First-principles data

compound, symmetry, case, theory, remark, result, lab value
In2AlPSb2, P3m1, "V_{In}^{0} (next to 1 P and 3 Sb), supercell size: 24 atoms, reference: pure elements", DFT-PBEsol, doubtful, formation enthalpy 1.67 eV, -
Ta2NbCN2, P1, "Sb_{Nb}, 1 out of 6", DFT-PBE, -, average DOS within approximately ±0.4 eV of the Fermi level 0.276 states/eV per atom, -
TiAlGa2O6, R3, -, SevenNet-l3i5 (machine-learned potential), -, bulk modulus B_0 207 GPa, -
Sr2SnS4, Ama2, "Cl_{S} (5-fold site), Cl doping level: 12.5%", PBEsol+D3, -, total magnetization of the cell 0.957 Bohr magnetons; largest local spin magnetic moment μ_spin 0.177 Bohr magnetons, -
BiTe, P-3m1, "neutral Bi vacancy (site 1 of 3), 36-atom cell", PBE+D3(BJ), "doubtful: the moment doesn't fit the electron count, so bands are partly filled on this k-mesh", total magnetization of the cell 1.429 Bohr magnetons; largest local spin magnetic moment μ_spin 0.150 Bohr magnetons, -
demicheleite-(I) (BiSI), Pnma, -, PBE+D3(BJ), -, formation energy -0.65 eV per atom, "formation enthalpy = -0.4187 eV/atom (powder, 298 K, EMF with an ionic-liquid electrolyte)"
BiSb3Se4Te2, Pm, "free-standing 2D crystal, 1 layer thick", DFT (LDA), -, electron affinity 4.85 eV, -
Ga2PN, C2/m, -, DFT (LDA), doubtful: it includes the strain energy of another functional's geometry, formation energy -0.26 eV per atom, -
HfSnS4, Imma, "(110) face, t_film = 7.7 Å", optB88-vdW, -, ionisation energy 6.38 eV, -
B2 NiMn, Pm-3m, "(110) face, t_film = 10.1 Å", DFT-PBE, doubtful: it includes the strain energy of another functional's geometry, surface energy σ 1.71 J m-2, -
Th2Zn17-type Th2Co17, -, "V_{Co}^{0} (site 3 of 4), supercell of 38 atoms", DFT (r2SCAN), -, average DOS within approximately ±0.4 eV of the Fermi level 0.966 states/eV per atom; spin polarization around the Fermi energy -67.22 %; total magnetization of the cell 52.06 Bohr magnetons; largest local spin magnetic moment μ_spin 1.945 Bohr magnetons, -
Ti6C5N, C2/m, "S_{C} (site 1 of 3), 1 out of 15", DFT (LDA), -, lattice constant a 5.254 Å; b-axis lattice constant 9.077 Å; unit-cell edge length c 5.243 Å; average nearest-neighbor distance at the 6-coordinate dopant site 2.281 Å; atomic volume change ΔΩ/Ω_0 2.590 %, -
Hf4Ta3NbRe4, P2/m, -, SevenNet-0 (machine-learned potential), -, volume 18.7 A^3/atom, -
BaFeCoAs2, I-4m2, "(100) surface, 7.8 Å film", optB86b-vdW, doubtful, average DOS within approximately ±0.2 eV of the Fermi level 1.083 states/eV per atom, -
MgMnGe, P4/nmm, "(100) surface, 5.8 Å film", vdW-DF-C09, doubtful: it includes the strain energy of another functional's geometry, surface energy σ 1.68 J m-2, -
bcc Ta, -, "(111) face, t_film = 6.6 Å", spline MEAM (force field), -, surface energy σ 3.48 J m-2, Ta (Im-3m): mean surface energy = 2.5 J/m² (at the melting point)
LaOI, P4/nmm, -, hybrid DFT (HSE06), -, calculated min. direct gap 4.558 eV, "optical gap = 4.82 eV (powder, diffuse reflectance edge)"
beta-Si3N4, P6_3/m, -, GFN1-xTB (tight binding), -, calculated width of the largest electronic gap close to E_F 4.867 eV; calculated energy gap between occupied and unoccupied states 4.867 eV, Si3N4 (amorphous): band gap = 5.0 eV (stoichiometric)
ZnAl2, Immm, "(001) face, t_film = 4.2 Å", DFT-PBEsol, -, mean nearest-neighbor separation 2.776 Å; slab thickness d between the centres of the outermost atoms 2.783 Å; minimum atomic pair distance r_min 2.776 Å, -
TiO2, P3121, "(10-11) surface, 3.9 Å film", DFT-PBE, -, electron affinity 4.80 eV, "TiO2 (rutile, P42/mnm): electron affinity = 4 eV (single crystal, derived from Au barrier height, assuming effective mass 9 m0, Au Schottky barrier)"
Ba5SrGaBiO2, Pmm2, -, DFT (r2SCAN), doubtful: the cell and its end members may not have kept one structure, mixing energy relative to Ba6GaBiO2 and Sr6GaBiO2 in the P4/mmm structure 9.263 meV per atom, -
Bi4SSe5, -, "Pb_{Bi} (site 2 of 4) in a sheet, 1 out of 8", DFT-PBE, doubtful, work function Φ 5.80 eV, -
KP2, Fd-3m, -, DFT-PBEsol, -, calculated energy gap 0.00 eV, -
SrCaCl4, R-3m, -, DFT-PBE, -, volume 27.3 A^3/atom, -
Al2CTe, -, "slab cut parallel to the (11-20) plane, roughly 7 angstroms thick, using the ordered phase's crystallographic axes", hybrid DFT (HSE06), -, calculated energy gap 1.50 eV, -
Hf2Zr2TaNbN6, C2, -, DFT (r2SCAN), -, average DOS within approximately ±0.4 eV of the Fermi level 0.321 states/eV per atom, -
SrF2, Pnma, "(010) face, t_film = 7.5 Å", HSE06@PBE, -, calculated energy gap 8.11 eV, -
WMoTe4, Cm, "sheet, 1 layer", r²SCAN+rVV10, -, energy of cleavage 0.35 J m-2, -
WS2, -, free-standing 2D crystal, DFT-PBEsol, -, work function Φ 5.62 eV, -
MgAl2O4 spinel, Fd-3m, "neutral Al vacancy, 28-atom cell", DFT (LDA), -, mean radial shift ⟨Δr⟩ of the defect's first neighbours (negative if inward) 0.196 Å; maximum atomic displacement in the host lattice 0.221 Å, -
Sc5AlN6, C2/m, "(100) surface, 13.4 Å film", DFT (LDA), -, ionisation energy 3.76 eV, -
PtCuSn2, Pnnm, "(010) face, t_film = 3.6 Å", DFT-PBE, -, surface energy σ 0.73 J m-2, -